Calculated properties

- cubic F6 In1 Tl1 Zn2 in Fm-3m: PBE0 mean atomic volume 14.3 Å³ per atom
- tetragonal Eu1 O4 S1 in P4/n: r2SCAN+rVV10 computed minimum direct energy gap 1.25 eV
- monoclinic Cl25 K4 La7 in Pm: HSEsol computed minimum direct energy gap 5.48 eV, ρ_calc 3.47 g cm⁻³, decomposition energy (negative if stable) 18 meV atom⁻¹
- CsAuSe3 in C2/c: hybrid DFT (HSE06) computed minimum direct energy gap 2.03 eV
- tetragonal Cd2 H1 Rh1 in P4/mmm: DFT (r2SCAN) E_f -0.02 eV atom⁻¹
- rhombohedral O3 Pr2 in R-3c: hybrid DFT (HSE06) E_f -3.34 eV atom⁻¹ [experiment: O3 Pr2 (phase not stated): formation enthalpy -1828.8 kJ/mol (298 K)]
- orthorhombic Pb1 S1 in Cmcm: DFT (PBE) mean atomic volume 27.6 Å³ per atom [experiment: Pb1 S1 (Fm-3m): volume 26.15 Å³/atom (diffraction)]
- triclinic Co1 La2 Sn4 in P-1: DFT (r2SCAN) ρ_calc 7.24 g cm⁻³, decomposition energy (negative if stable) -6 meV atom⁻¹, E_coh 4.29 eV atom⁻¹, DOS at the Fermi level 0.35 per eV per atom
- hexagonal As1 Rb1 Zn1 in P6_3/mmc: DFT (r2SCAN) computed energy band gap 0.70 eV
- orthorhombic Cl1 Fe1 H1 O1 in Pmc2_1: DFT (PBE) computed energy band gap 0.09 eV
- tetragonal B4 Co4 Ho1 in P4_2/nmc: DFT (PBE) (remark: 4f moments left out) total magnetic moment per atom 0.00 Bohr magnetons per atom
- tetragonal Co4 K3 O8 in P4mm: r2SCAN+U maximum local magnetic moment 2.63 μB, magnetization 0.01 T, abs(P(E_F)) 30 %, energetic preference for ferromagnetism over the lowest-lying alternative ordering -79.9 meV per magnetic atom
- trigonal S1 Se1 Sn1 in P3m1: DFT (r2SCAN) total magnetic moment per atom 0.00 Bohr magnetons per atom
- rhombohedral Lu1 Nb1 O6 Pb2 in R3: DFT (r2SCAN) mean atomic volume 14.4 Å³ per atom
- Li2CoCl4 in Fd-3m: r2SCAN+U ρ_calc 2.58 g cm⁻³, decomposition energy (negative if stable) 18 meV atom⁻¹
- rhombohedral Ba2 Cl1 Cu1 O2 in R-3m: DFT (r2SCAN) E_f -2.36 eV atom⁻¹
- tetragonal Ag3 F7 Mg2 in I4/mmm: DFT (r2SCAN) mean atomic volume 12.7 Å³ per atom
- orthorhombic C4 N1 V1 W4 in Pmm2: DFT (r2SCAN) ρ_calc 13.97 g cm⁻³, decomposition energy (negative if stable) 46 meV atom⁻¹, E_coh 7.55 eV atom⁻¹, DOS at the Fermi level 0.14 per eV per atom
- trigonal Cd3 Li1 Rb1 S4 in P3m1: DFT (r2SCAN) E_f -1.03 eV atom⁻¹
- orthorhombic Co1 Zr3 in Cmcm: DFT-LDA total magnetic moment per atom 0.00 Bohr magnetons per atom
- delafossite-type CuNbN2: hybrid DFT (HSE06) computed minimum direct energy gap 1.47 eV
- tetragonal Be1 Cr1 O4 in I-4: DFT (r2SCAN) mean atomic volume 14.8 Å³ per atom
- triclinic Cl2 Mo1 O5 W1 in P-1: r2SCAN+rVV10 ρ_calc 4.59 g cm⁻³, decomposition energy (negative if stable) 43 meV atom⁻¹, E_coh 5.39 eV atom⁻¹
- hexagonal B2 Fe3 Zr1 in P6/mmm: DFT (PBE) mean atomic volume 10.6 Å³ per atom
- orthorhombic Ir1 Ta1 in Pmma: DFT (PBE) total magnetic moment per atom 0.00 Bohr magnetons per atom
- TiNbN2 in I41/amd: DFT (r2SCAN) incompressibility 312 GPa
- orthorhombic In1 O4 V1 in Cmcm: r2SCAN+U ρ_calc 4.69 g cm⁻³ [experiment: In1 O4 V1 (phase not stated): density 4.61 g/cm³ (crystalline phase)]
- SrCa3MnO5 in R3m: r2SCAN+U ρ_calc 4.13 g cm⁻³, decomposition energy (negative if stable) 42 meV atom⁻¹
- rhombohedral ordered Na0.5Li0.5ZnN in R-3m: DFT (r2SCAN) total magnetic moment per atom 0.00 Bohr magnetons per atom
- NaCaSb in F-43m: DFT (r2SCAN) E_f -0.96 eV atom⁻¹
- orthorhombic B1 C2 V1 W6 in Cmc2_1: DFT (r2SCAN) incompressibility 325 GPa
- rhombohedral Ba1 Cu4 Sn2 in R-3m: DFT (r2SCAN) ρ_calc 7.22 g cm⁻³, decomposition energy (negative if stable) 103 meV atom⁻¹, E_coh 3.64 eV atom⁻¹, DOS at the Fermi level 0.32 per eV per atom